Calculated properties

crystal & space group & system & theory & remark & result & lab value \\
\hline
monoclinic YO$_{2}$ & C2/m & - & BEEF-vdW & - & calculated direct gap E$_{g}$,dir 3.732 eV & - \\
Y2ScInN4 & P4/mmm & - & DFT (PBEsol) & - & formation energy -1.35 eV per atom & - \\
rhombohedral AuIrS$_{2}$ & R$\bar{3}$m & - & PET-OMat-S (machine-learned potential) & - & minimum optical phonon frequency ω$_{min}$ at the Γ point (imaginary modes negative) 74.65 cm^-1 & - \\
tetragonal Rb$_{2}$MoI$_{4}$Br$_{2}$ & I4/mmm & - & BEEF-vdW & - & formation energy -1.11 eV per atom & - \\
famatinite (Cu$_{3}$SbS$_{4}$) & - & biaxially strained by +1.6% in the (100) plane & r2SCAN meta-GGA & - & length of lattice vector c 10.91 angstrom; crystallographic density D$_{x}$ 4.670 g/cm^3; ⟨d$_{NN}$⟩ 2.315 angstrom; shortest Sb–neighbor distance in the first coordination shell 2.447 angstrom; first-shell Sb bond distance (max.) 2.447 angstrom; lattice strain perpendicular to the (100) planes -2.013 % & unstrained Cu3SbS4 (famatinite, I-42m): density 4.69 g/cm³ (299 K, X-ray cell volume); unstrained Cu3SbS4 (tetragonal famatinite, I-42m): a = 5.384, c = 10.762 Å (ceramic, 300 K, powder XRD) \\
monoclinic NbRh & P2/m & - & PET-OMat-S (machine-learned potential) & - & volume 16.0 Å^3/atom & NbRh (P4/mmm): volume 15.38 Å³/atom (diffraction) \\
tetragonal ordered Cd$_{0.8}$Zn$_{0.2}$S$_{0.8}$Te$_{0.2}$ & I$\bar{4}$m2 & - & Stillinger-Weber (force field) & - & bulk modulus B$_{0}$ 63 GPa & - \\
hexagonal SrZnOTe & P6$_{3}$mc & biaxially strained by +0.75% in the (10$\bar{1}$0) plane & HSE06 hybrid DFT & - & calculated band-gap energy 2.80 eV & - \\
cubic BaSrCrTaO$_{6}$ & F$\bar{4}$3m & at 6 gigapascals & DFT (PBEsol) & not the ground state & minimum optical phonon frequency ω$_{min}$ at the Γ point (imaginary modes negative) 68.07 cm^-1 & - \\
tetragonal Al$_{2}$CS & I$\bar{4}$2d & - & rMGGAC & - & average electron effective mass 0.33 m₀ & - \\
hexagonal Ti$_{2}$S & P6$_{3}$/mmc & same cell size and shape as Ti$_{2}$Se & optB88-vdW & - & density of states within about 0.2 eV of the Fermi energy 0.871 states/eV per atom & - \\
CsCl-type H$_{4}$NF & - & strained +3% in shear between [110] and [001] & HSE06 hybrid DFT & without LO-TO splitting & maximum zone-center phonon frequency (no LO-TO splitting) 3253 cm^-1 & unstrained H4NF (P63mc): highest zone-centre phonon 2876 cm⁻¹ (powder, Raman spectroscopy) \\
Lu3InS6 & R3 & on the lattice of Y3InS6 & r2SCAN meta-GGA & - & ⟨d$_{NN}$⟩ 2.667 angstrom; mean distance between the lutetium site and the 6 closest atoms 2.725 angstrom & - \\
Y4O & Pm-3m & - & r2SCAN meta-GGA & - & volume 24.5 Å^3/atom & - \\
MgCd2Zn2Te5 & Imm2 & - & DFT (PBEsol) & - & reciprocal of the direction-averaged inverse hole effective mass 0.212 m₀; VRH shear modulus G 16.32 GPa; Hill-averaged Young's modulus 43.51 GPa; Poisson's ratio ν$_{H}$ in the Hill approximation 0.333; longitudinal sound velocity v$_{l}$ (polycrystalline) 3.477 km s⁻¹ & - \\
ZrTiGe2Te2 & P4mm & - & HSE06 hybrid DFT & - & bulk modulus B$_{0}$ 100 GPa & - \\
MoN & P63/mmc & +2.4% biaxial strain in the (10-10) plane & HSE06 hybrid DFT & - & minimum optical phonon frequency ω$_{min}$ at the Γ point (imaginary modes negative) 105.1 cm^-1 & - \\
SrCuLaSe3 & P21/m & - & revPBE0 & - & calculated direct gap E$_{g}$,dir 2.224 eV & - \\
ZnO & P42/mnm & +2.4% uniaxial strain along [001] & DFT (PBEsol) & - & calculated band-gap energy 0.80 eV & unstrained ZnO (P63mc): band gap 3.2 eV (300 K) \\
YPtSb & F-43m & -1.5% uniaxial strain along [111] & r2SCAN meta-GGA & - & cell length a 6.571 angstrom; crystallographic density D$_{x}$ 9.499 g/cm^3; ⟨d$_{NN}$⟩ 2.816 angstrom; shortest Y–neighbor distance in the first coordination shell 2.828 angstrom; first-shell Y bond distance (max.) 2.851 angstrom; mean transverse normal strain 0.440 % & unstrained YPtSb (F-43m): a = 6.532 Å (powder) \\
CoZnSi & P21/m & - & AM05 & - & calculated band-gap energy 0.00 eV & - \\
orthorhombic TiZn$_{5}$ & Cmmm & same cell size and shape as HfZn$_{5}$ & r2SCAN+SOC & - & density of states within about 0.2 eV of the Fermi energy 0.460 states/eV per atom & - \\
tetragonal Sc$_{2}$MnNiAu$_{8}$ & I4/mmm & - & PBEsol+DMFT & - & max. long-lived d moment (PM state) 3.823 μ_B; highest instantaneous on-site magnetic moment of the d electrons 3.919 μ_B & - \\
monoclinic Se$_{2}$S & C2 & +1% biaxial strain parallel to (010), zero out-of-plane strain & r2SCAN+D3(BJ) & doubtful: it relaxed to a cell whose proportions differ from the given one's by over 8% & minimum optical phonon frequency ω$_{min}$ at the Γ point (imaginary modes negative) 106.0 cm^-1 & - \\